## EuI2 (space group Pbca), at 300 K
r²SCAN+rVV10 results
lattice thermal conductivity κL: 0.66 W m-1 K-1
kL (no isotope scattering): 0.66 W m-1 K-1
phonon thermal conductivity for a grain size of 100 nm: 0.56 W m-1 K-1
phonon thermal diffusivity Dph: 0.64 mm²/s
volumetric specific heat at constant volume: 1.03 MJ/(m³ K)
heat-capacity-weighted relative anharmonic linewidth (% of phonon frequency): 3.4

## NiUO4 (space group Imma), at 600 K
r²SCAN+U results
lattice thermal conductivity κL: 3.5 W m-1 K-1
kL (no isotope scattering): 3.5 W m-1 K-1
phonon thermal conductivity for a grain size of 100 nm: 3.0 W m-1 K-1
phonon thermal diffusivity Dph: 1.1 mm²/s
volumetric specific heat at constant volume: 3.21 MJ/(m³ K)
heat-capacity-weighted relative anharmonic linewidth (% of phonon frequency): 7.1

## MgSn(PO4)2 (space group C2/m), at 600 K
DFT (r2SCAN) results
phonon thermal conductivity along the a axis: 4.1 W m-1 K-1
κL,b: 5.1 W m-1 K-1
lattice part of the thermal conductivity along c: 2.8 W m-1 K-1

## Sr2CuGaO3S (space group P4/nmm), at 300 K
DFT (r2SCAN) results
lattice thermal conductivity κL: 2.8 W m-1 K-1
kL (no isotope scattering): 2.8 W m-1 K-1
phonon thermal conductivity for a grain size of 100 nm: 2.3 W m-1 K-1
phonon thermal diffusivity Dph: 1.1 mm²/s
volumetric specific heat at constant volume: 2.45 MJ/(m³ K)
heat-capacity-weighted relative anharmonic linewidth (% of phonon frequency): 5.1

## triclinic Y4Zr3O12 (space group P1, No. 1), 600 K
DFT (r2SCAN) results
lattice thermal conductivity κL: 2.0 W m-1 K-1
kL (no isotope scattering): 2.0 W m-1 K-1
phonon thermal conductivity for a grain size of 100 nm: 1.8 W m-1 K-1
phonon thermal diffusivity Dph: 0.67 mm²/s
volumetric specific heat at constant volume: 2.96 MJ/(m³ K)
heat-capacity-weighted relative anharmonic linewidth (% of phonon frequency): 7.0

## AgCuCdGeSe4 (space group I-4), at 300 K
r²SCAN+rVV10 results
phonon thermal conductivity along the a axis: 1.1 W m-1 K-1
κL,b: 1.1 W m-1 K-1
lattice part of the thermal conductivity along c: 0.92 W m-1 K-1

## hexagonal Ce3AgGeS7 (space group P63, No. 173), 300 K
DFT (r2SCAN) results
lattice thermal conductivity κL: 1.8 W m-1 K-1
kL (no isotope scattering): 1.9 W m-1 K-1
phonon thermal conductivity for a grain size of 100 nm: 1.4 W m-1 K-1
phonon thermal diffusivity Dph: 1.1 mm²/s
volumetric specific heat at constant volume: 1.68 MJ/(m³ K)
heat-capacity-weighted relative anharmonic linewidth (% of phonon frequency): 2.1

## CaAl2Si2-type BaCd2As2, 300 K
r²SCAN+rVV10 results
phonon thermal conductivity along the a axis: 4.1 W m-1 K-1
κL,b: 4.1 W m-1 K-1
lattice part of the thermal conductivity along c: 2.9 W m-1 K-1
experiment: thermal conductivity = 2.83 W/(m K) (polycrystal, 295 K, laser flash), thermal conductivity = 2.8 W/(m K) (polycrystal, 300 K, less the electrons' part)

## monoclinic ZnCr2O6 (space group C2/m, No. 12), 300 K
r²SCAN+U results
phonon thermal conductivity along the a axis: 1.6 W m-1 K-1
κL,b: 2.2 W m-1 K-1
lattice part of the thermal conductivity along c: 2.3 W m-1 K-1

## orthorhombic Cu(IO3)(OH) (space group Pnma, No. 62), 300 K
r²SCAN+rVV10 results
phonon thermal conductivity along the a axis: 2.9 W m-1 K-1
κL,b: 5.0 W m-1 K-1
lattice part of the thermal conductivity along c: 2.0 W m-1 K-1

## triclinic YBO3 (space group P-1, No. 2), 300 K
DFT (r2SCAN) results
lattice thermal conductivity κL: 3.5 W m-1 K-1
kL (no isotope scattering): 3.5 W m-1 K-1
phonon thermal conductivity for a grain size of 100 nm: 2.8 W m-1 K-1
phonon thermal diffusivity Dph: 1.4 mm²/s
volumetric specific heat at constant volume: 2.42 MJ/(m³ K)
heat-capacity-weighted relative anharmonic linewidth (% of phonon frequency): 2.4

## trigonal Cs2Al2Sb2O7 (space group P-3m1, No. 164), 600 K
DFT (r2SCAN) results
phonon thermal conductivity along the a axis: 1.8 W m-1 K-1
κL,b: 1.8 W m-1 K-1
lattice part of the thermal conductivity along c: 0.66 W m-1 K-1

## MgZnSn2As4 (space group I-4), at 600 K
r²SCAN+rVV10 results
phonon thermal conductivity along the a axis: 5.4 W m-1 K-1
κL,b: 5.4 W m-1 K-1
lattice part of the thermal conductivity along c: 5.6 W m-1 K-1

## orthorhombic SrVO3Cl (space group Pnma, No. 62), 300 K
DFT (r2SCAN) results
phonon thermal conductivity along the a axis: 1.4 W m-1 K-1
κL,b: 4.2 W m-1 K-1
lattice part of the thermal conductivity along c: 1.5 W m-1 K-1

## tetragonal Mn3Pt (space group P-4m2, No. 115), 600 K
DFT (r2SCAN) results
remark: metallic, and in good metals electrons carry most of the heat; by PBEsol, their part is 8.2 W/(m K) at 300 K; the lattice part leaves out scattering by electrons, so may be too high
lattice thermal conductivity κL: 3.3 W m-1 K-1
kL (no isotope scattering): 3.3 W m-1 K-1
phonon thermal conductivity for a grain size of 100 nm: 2.9 W m-1 K-1
phonon thermal diffusivity Dph: 1.2 mm²/s
volumetric specific heat at constant volume: 2.80 MJ/(m³ K)
heat-capacity-weighted relative anharmonic linewidth (% of phonon frequency): 2.9

## rhombohedral Li2Ni3AsO8 (space group R-3, No. 148), 300 K
r²SCAN+U results
lattice thermal conductivity κL: 23 W m-1 K-1
kL (no isotope scattering): 23 W m-1 K-1
phonon thermal conductivity for a grain size of 100 nm: 12 W m-1 K-1
phonon thermal diffusivity Dph: 7.4 mm²/s
volumetric specific heat at constant volume: 3.04 MJ/(m³ K)
heat-capacity-weighted relative anharmonic linewidth (% of phonon frequency): 0.69

## tetragonal SrCaZn2F8 (space group I-4, No. 82), 300 K
DFT (r2SCAN) results
phonon thermal conductivity along the a axis: 1.8 W m-1 K-1
κL,b: 1.8 W m-1 K-1
lattice part of the thermal conductivity along c: 1.4 W m-1 K-1

## rhombohedral Ba4PtO6 (space group R-3c, No. 167), 600 K
DFT (r2SCAN) results
phonon thermal conductivity along the a axis: 1.5 W m-1 K-1
κL,b: 1.5 W m-1 K-1
lattice part of the thermal conductivity along c: 1.7 W m-1 K-1

## ZnSe (space group R3m), at 300 K
DFT (r2SCAN) results
lattice thermal conductivity κL: 16 W m-1 K-1
kL (no isotope scattering): 17 W m-1 K-1
phonon thermal conductivity for a grain size of 100 nm: 7.3 W m-1 K-1
phonon thermal diffusivity Dph: 9.3 mm²/s
volumetric specific heat at constant volume: 1.73 MJ/(m³ K)
heat-capacity-weighted relative anharmonic linewidth (% of phonon frequency): 0.93
experiment: ZnSe (cubic, F-43m): thermal conductivity = 18 W/(m K) (single crystal)

## hexagonal SrZrSi3O9 (space group P-6c2, No. 188), 300 K
DFT (r2SCAN) results
phonon thermal conductivity along the a axis: 2.7 W m-1 K-1
κL,b: 2.7 W m-1 K-1
lattice part of the thermal conductivity along c: 4.0 W m-1 K-1

## monoclinic WAl4 (space group Cm, No. 8), 600 K
DFT (r2SCAN) results
remark: metallic, and in good metals electrons carry most of the heat; the lattice part leaves out scattering by electrons, so may be too high
lattice thermal conductivity κL: 2.4 W m-1 K-1
kL (no isotope scattering): 2.4 W m-1 K-1
phonon thermal conductivity for a grain size of 100 nm: 2.0 W m-1 K-1
phonon thermal diffusivity Dph: 0.96 mm²/s
volumetric specific heat at constant volume: 2.53 MJ/(m³ K)
heat-capacity-weighted relative anharmonic linewidth (% of phonon frequency): 3.3

## BaMgPF (space group P4/nmm), at 600 K
DFT (r2SCAN) results
lattice thermal conductivity κL: 2.8 W m-1 K-1
kL (no isotope scattering): 2.8 W m-1 K-1
phonon thermal conductivity for a grain size of 100 nm: 2.1 W m-1 K-1
phonon thermal diffusivity Dph: 1.5 mm²/s
volumetric specific heat at constant volume: 1.82 MJ/(m³ K)
heat-capacity-weighted relative anharmonic linewidth (% of phonon frequency): 3.2

## orthorhombic SrGeSe2 (space group Pmc21, No. 26), 300 K
r²SCAN+rVV10 results
phonon thermal conductivity along the a axis: 3.0 W m-1 K-1
κL,b: 2.3 W m-1 K-1
lattice part of the thermal conductivity along c: 1.6 W m-1 K-1

## rhombohedral KYO2 (space group R-3m, No. 166), 600 K
DFT (r2SCAN) results
lattice thermal conductivity κL: 4.1 W m-1 K-1
kL (no isotope scattering): 4.1 W m-1 K-1
phonon thermal conductivity for a grain size of 100 nm: 3.4 W m-1 K-1
phonon thermal diffusivity Dph: 1.7 mm²/s
volumetric specific heat at constant volume: 2.48 MJ/(m³ K)
heat-capacity-weighted relative anharmonic linewidth (% of phonon frequency): 4.1

## orthorhombic SmCrS3 (space group Pnma, No. 62), 600 K
DFT (r2SCAN) results
phonon thermal conductivity along the a axis: 1.4 W m-1 K-1
κL,b: 3.5 W m-1 K-1
lattice part of the thermal conductivity along c: 1.7 W m-1 K-1

## KZnAs (space group P63/mmc), at 600 K
r²SCAN+rVV10 results
phonon thermal conductivity along the a axis: 2.6 W m-1 K-1
κL,b: 2.6 W m-1 K-1
lattice part of the thermal conductivity along c: 0.76 W m-1 K-1

## 4H-SnS2 (space group P63mc, No. 186), 300 K
r²SCAN+rVV10 results
lattice thermal conductivity κL: 11 W m-1 K-1
kL (no isotope scattering): 11 W m-1 K-1
phonon thermal conductivity for a grain size of 100 nm: 6.5 W m-1 K-1
phonon thermal diffusivity Dph: 6.9 mm²/s
volumetric specific heat at constant volume: 1.63 MJ/(m³ K)
heat-capacity-weighted relative anharmonic linewidth (% of phonon frequency): 1.8
experiment: SnS2 (P-3m1): thermal conductivity = 3.45 W/(m K) (nanostructure, 16 nm, in the basal plane, 295 K, microfabricated thermoelectric measurement platform)

## orthorhombic HfO2 (space group Pbca, No. 61), 300 K
DFT (r2SCAN) results
lattice thermal conductivity κL: 11 W m-1 K-1
kL (no isotope scattering): 11 W m-1 K-1
phonon thermal conductivity for a grain size of 100 nm: 7.2 W m-1 K-1
phonon thermal diffusivity Dph: 4.0 mm²/s
volumetric specific heat at constant volume: 2.72 MJ/(m³ K)
heat-capacity-weighted relative anharmonic linewidth (% of phonon frequency): 1.5
experiment: HfO2 (phase not stated): thermal conductivity = 1.7 W/(m K)

## tetragonal Cs4Mn2PdF12 (space group I41/amd, No. 141), 300 K
r²SCAN+U results
lattice thermal conductivity κL: 0.72 W m-1 K-1
kL (no isotope scattering): 0.72 W m-1 K-1
phonon thermal conductivity for a grain size of 100 nm: 0.65 W m-1 K-1
phonon thermal diffusivity Dph: 0.36 mm²/s
volumetric specific heat at constant volume: 1.97 MJ/(m³ K)
heat-capacity-weighted relative anharmonic linewidth (% of phonon frequency): 7.1

## La2OS2 (space group Cmc21), at 300 K
DFT (r2SCAN) results
phonon thermal conductivity along the a axis: 3.3 W m-1 K-1
κL,b: 1.4 W m-1 K-1
lattice part of the thermal conductivity along c: 2.0 W m-1 K-1

## tetragonal Zn2GeSiAs4 (space group I-42m, No. 121), 600 K
DFT (r2SCAN) results
phonon thermal conductivity along the a axis: 11 W m-1 K-1
κL,b: 11 W m-1 K-1
lattice part of the thermal conductivity along c: 8.4 W m-1 K-1

## orthorhombic AlAsO4 (space group Cmmm, No. 65), 300 K
DFT (r2SCAN) results
phonon thermal conductivity along the a axis: 54 W m-1 K-1
κL,b: 27 W m-1 K-1
lattice part of the thermal conductivity along c: 68 W m-1 K-1